According to r²SCAN, Pb2CuWO6 in Fm-3m has a calculated VBM–CBM gap of 0.0 eV. According to r2SCAN+D3(BJ), C6H18AlCl3N2 in #62 (-1% uniaxial strain along [100]) has a strain energy E_s of 0.001 meV per atom and a tension-positive uniaxial stress of -0.058 GPa. According to r2SCAN+rVV10, ZrMo2SnSe8 in #10 has a formation energy per atom of -0.6 eV/atom. At the OFR2 level, CsRbPdGe2 in P-6m2 shows a cell volume per atom of 43 A^3/atom. According to r²SCAN, Ti2Au3 in Cmcm has a magnetic moment of 0.4 μB/atom. At the HSE06@PBE level, CsRbH2 in P4/mmm shows a calculated VBM–CBM gap of 3.5 eV. At the MACE-MPA-0 (machine-learned potential) level, Pd2Au3In3 in #189 shows an elastic stiffness constant C44 of 26.15 GPa, a VRH Poisson's ratio of 0.376, a longitudinal acoustic velocity (polycrystalline average) of 3.013 km/s, a transverse wave speed c_T in a polycrystalline solid of 1.341 km/s and a θ_D^el of 167.9 K. According to DSH, C7H7ClO4 in #2 (+3% biaxial strain in the (010) plane) has a calculated E_g (direct) of 5.892 eV. At the r²SCAN level, NbNi2Rh3Al2 in #156 shows a ρ of 8.527 g/cm^3, a mean distance to the closest neighbouring atom of 2.460 angstrom, a unit cell dimension a of 4.054 angstrom, a cell parameter along the c axis of 7.840 angstrom and an average distance from the Rh site to its first coordination shell of 2.657 angstrom. At the r²SCAN level, CaPb2Te3 in #71 (-1% uniaxial strain along [010]) shows a directionally averaged hole effective mass (harmonic mean) of 0.183 m₀, a strain energy E_s of 1.210 meV per atom and a tension-positive uniaxial stress of -1.121 GPa. Experiment gives unstrained MnGa2Se4 (I-4) an ordered moment of 4.8 μB (for Mn, neutron powder diffraction at 4.2 and 3 K). According to HSE06, defect chalcopyrite MnGa2Se4 (+1% uniaxial strain along [001]) has a highest spin magnetic moment among all atomic sites of 4.493 Bohr magnetons, a median photon energy hν for optical transitions of 6.345 eV, a strain energy E_s of 0.272 meV per atom and a tension-positive uniaxial stress of 0.324 GPa. According to CHGNet 0.3.0 (machine-learned potential), HfAlIr2 in #225 (remark: doubtful: the cell is unstable against strain in DFT) has an elastic stiffness constant C11 of 197.3 GPa, an elastic stiffness constant C12 of 198.3 GPa and an elastic stiffness constant C44 of -62.12 GPa. According to PET-MAD-S 1.6 (machine-learned potential), Mg6RhPt5 in #65 (remark: without LO-TO splitting) has an ω_max(Γ) of 352 cm-1. At the HSE06 level, PdPtB in #10 shows a calculated VBM–CBM gap of 0.0 eV. According to SevenNet-0+D3(BJ) (machine-learned potential), Ba2ZnO3 in #164 has a lowest optical-branch frequency at the BZ center (negative for an imaginary mode) of -106.3 cm-1. At the HSE06 level, Cu2SnSiF12 in P-1 shows a magnetic moment of 0.1 μB/atom. At the r²SCAN level, MnFeCo4Ga2 in #160 (+2.4% biaxial strain in the (11-20) plane) shows a magnetic moment of 1.3 μB/atom. As measured, AgAlS2 (chalcopyrite, I-42d) has a band gap of 3.13 eV. According to r²SCAN, AgAlS2 in #43 has a calculated VBM–CBM gap of 2.4 eV. According to r²SCAN, Sc4In3N7 in #139 (+0.5% biaxial strain in the (001) plane) has a calculated E_g (direct) of 0.996 eV. At the PBEsol level, RbMgAgTe2 in #119 shows an average electron effective mass of 0.16 m₀. At the MACE-MPA-0 (machine-learned potential) level, Co6SiSb in #123 shows a B_0 of 180 GPa. At the PET-MAD-S 1.6 (machine-learned potential) level, Ba2CuAgSb2 in P-6m2 (+1% uniaxial strain along [11-20]) shows a cell volume per atom of 31 A^3/atom. According to PBEsol, HfAlGe in #63 (+0.75% biaxial strain in the (001) plane) has a cell volume per atom of 18 A^3/atom. At the PBEsol+DMFT level, Fe3RhSi4 in #146 shows a calculated VBM–CBM gap of 0.0 eV.